Computed values

[r2SCAN meta-GGA] ZnBe2N2 (space group P-3m1): V/N = 7.7 A^3/atom
[DFT (PBE)] GdCo2Si2 (space group I4/mmm): V/N = 14.9 A^3/atom
[r2SCAN meta-GGA] TiV2C2 (space group R-3m): V/N = 10.6 A^3/atom
[r2SCAN+U] Ca6Ti6GeF40 (space group P1): V/N = 16.1 A^3/atom
[r2SCAN meta-GGA] ScReZn (space group Cmcm): V/N = 16.7 A^3/atom
[r2SCAN meta-GGA] Lu2Pd2Sn (space group P4/mbm): V/N = 20.7 A^3/atom
[r2SCAN meta-GGA] LuPd2Bi (space group Fm-3m): V/N = 19.8 A^3/atom
[r2SCAN+rVV10] ZrTiCl6 (space group C2): V/N = 24.4 A^3/atom
[HSE06+D3] ordered PtI0.5Br3.5 (space group P1): V/N = 26.2 A^3/atom
[r2SCAN meta-GGA] CsCu2Sc3Te6 (space group C2/m): V/N = 29.7 A^3/atom
[r2SCAN meta-GGA] SrFeO2F (space group P4/mmm): V/N = 12.3 A^3/atom
[r2SCAN meta-GGA] Ni2MnTeO6 (space group R3): V/N = 10.7 A^3/atom
[HSE06 hybrid DFT] tetragonal Na3PS4 (space group P-421c): V/N = 21.6 A^3/atom [measured: volume = 21.44 Å³/atom (300 K, diffraction)]
[r2SCAN meta-GGA] PbCdF4 (space group P4/mmm): V/N = 15.0 A^3/atom
[DFT (PBE)] LuNiSi (space group Pnma): V/N = 16.2 A^3/atom
[r2SCAN meta-GGA] ThNi2H6 (space group P6/mmm): V/N = 8.0 A^3/atom
[r2SCANh] Cs2(PF6)I (space group P312): V/N = 32.6 A^3/atom
[r2SCAN meta-GGA] U2Co2Sn (space group P4/mbm): V/N = 18.7 A^3/atom
[r2SCAN meta-GGA] LaIn7 (space group P4/mmm): V/N = 26.7 A^3/atom
[r2SCAN meta-GGA] SrCo2BeSi (space group P4/nmm): V/N = 16.1 A^3/atom
[r2SCAN meta-GGA] NaMn2Br6 (space group C2): V/N = 26.2 A^3/atom
[DFT (PBE)] PbI2 (space group Fd-3m): V/N = 48.5 A^3/atom [measured: PbI2 (R-3m): volume = 41.84 Å³/atom (diffraction)]
[r2SCAN+rVV10] Hf2(CN2)N2 (space group P-3m1): V/N = 12.2 A^3/atom
[DFT (PBEsol)] Pd2PtCu (space group Cmmm): V/N = 14.0 A^3/atom